Calculated properties

CsTlAgTiF<sub>6</sub> (No. 216)
functional: DFT (PBE)
remark: doubtful
volume per atom: 18.3 Å^3/atom

InAl3P3As (Cm)
functional: DFT (PBEsol)
volume per atom: 22.2 Å^3/atom

Sn<sub>5</sub>SiGe<sub>6</sub> (No. 157)
functional: GFN1-xTB (tight binding)
volume per atom: 27.2 Å^3/atom

Bi4Sb4S6Te3Se3 (Pm)
functional: PBE+D3
volume per atom: 28.1 Å^3/atom

BiSbSeTe2 (R3m)
functional: PBE+D3(BJ)
volume per atom: 30.7 Å^3/atom

ZrPtSi (No. 62)
functional: PET-OMAD-S (machine-learned potential)
volume per atom: 16.0 Å^3/atom
measured: volume 16.17 Å³/atom (295 K, diffraction)

Mg<sub>2</sub>Zn<sub>6</sub>S<sub>6</sub>SeTe (No. 8)
functional: DFT (PBEsol)
volume per atom: 21.4 Å^3/atom

CaMgF<sub>4</sub> (No. 123)
functional: DFT (PBE)
volume per atom: 12.2 Å^3/atom

PbBrI (P3m1)
functional: DFT-LDA
volume per atom: 35.7 Å^3/atom

orthorhombic V<sub>2</sub>O<sub>5</sub> (No. 59)
functional: PBE+D3(BJ)
volume per atom: 12.9 Å^3/atom
measured: volume 12.91 Å³/atom (diffraction)

MgCu<sub>2</sub>O<sub>3</sub> (No. 59)
functional: MACE-MPA-0 (machine-learned potential)
volume per atom: 10.4 Å^3/atom
measured: volume 9.94 Å³/atom (diffraction)

Ca2ScRuO6 (R-3, no. 148)
functional: SevenNet-l3i5 (machine-learned potential)
volume per atom: 12.4 Å^3/atom